Computed values

1. Zr₂NiGa₃ (Cm): r2SCAN net magnetic moment μ 0.00 μB/atom
2. FeNi (Pm-3m): PBE net magnetic moment μ 1.76 μB/atom; vs lab value: Fe0.5Ni0.5 (alloy, Fm-3m): saturation moment per atom = 1.65 μB (magnetisation)
3. Ni₃Cd₂In (P6/mmm): r2SCAN net magnetic moment μ 0.00 μB/atom
4. AuSiP (P213): r2SCAN net magnetic moment μ 0.00 μB/atom
5. B1 silver monochloride: PBE net magnetic moment μ 0.00 μB/atom
6. Ba₂Lu₂O₅ (Ima2): HSE06 net magnetic moment μ 0.00 μB/atom
7. Rh₂VSn (I4/mmm): PBE net magnetic moment μ 0.00 μB/atom
8. PtGeI₆ (R3̄): rev-vdW-DF2 net magnetic moment μ 0.00 μB/atom
9. K₂Ba₄S₅ (P2/m): r2SCAN+rVV10 net magnetic moment μ 0.00 μB/atom
10. MoAl₄ (Im3̄m): r2SCAN net magnetic moment μ 0.00 μB/atom
11. ordered Hf₀.₅Zr₀.₅ (Pmmm): r2SCAN net magnetic moment μ 0.00 μB/atom
12. BaBiCuS₃ (Cmcm): r2SCAN+rVV10 net magnetic moment μ 0.00 μB/atom